vdW-DF2 gives platinum replacing iridium (Pt(Ir)) in rubidium iridium oxide Rb3IrO4 in I4/mmm (1 in every 4 substituted) a maximum local spin moment of 1.015 μB.
LDA+U predicts that beta-Co2P2O7 (110) (10.0 Å thin film) has a maximum local spin moment of 2.655 μB.
r²SCAN predicts that the calcium ruthenium copper oxide Ca2RuCuO6 in R3 (remark: doubtful) has a maximum local spin moment of 1.688 μB.
r²SCAN predicts that the lithium lanthanum iron oxide LiLa2FeO6 in R-3 (remark: not the ground state) has a maximum local spin moment of 2.461 μB.
HSE gives CrSb3Se8 in R-3m a maximum local spin moment of 3.009 μB.
r²SCAN gives fluorine replacing oxygen (F(O)) in aluminum niobium oxide AlNbO4 in F-43m (1 in every 16 substituted) (remark: doubtful: differences from other cells or methods may come from unequal k-meshes, smearings or other settings) a maximum local spin moment of 0.483 μB.
GGA-PBEsol predicts that the (0001) surface of rhombohedral NdOF in R-3m (13.0 Å film) (remark: doubtful: the run may have ended in a false, metastable or unconverged electronic or spin state) has a maximum local spin moment of 2.893 μB.
GGA-PBEsol predicts that the (100) surface of HfZr2Cr2N5 in C2/m (10.4 Å film) (remark: doubtful: the result may have an error that comes from the set-up or the analysis) has a maximum local spin moment of 2.225 μB.
GGA-PBEsol predicts that a neutral missing rubidium atom (v(Rb)) in rubidium osmium fluoride Rb2OsF6 in P-3m1 (27 atoms per supercell) (remark: doubtful: the cell's symmetry or starting geometry may have kept it from a lower structure) has a maximum local spin moment of 1.289 μB.
WC gives the (100) facet of holmium silver telluride HoAgTe2 in P-42_1m (3.5 Å thin film) a maximum local spin moment of 4.046 μB.
HSE predicts that YVO3 in Pnma has a maximum local spin moment of 1.634 μB. Experiment gives YVO3 (Pnma) an ordered moment of 1.72 μB (low-temperature perovskite phase (below 75 K), single crystal, for V, neutron diffraction magnetic refinement).
GGA-PBEsol gives the indium tin vanadium bromide InSnVBr6 in P312 a maximum local spin moment of 1.994 μB.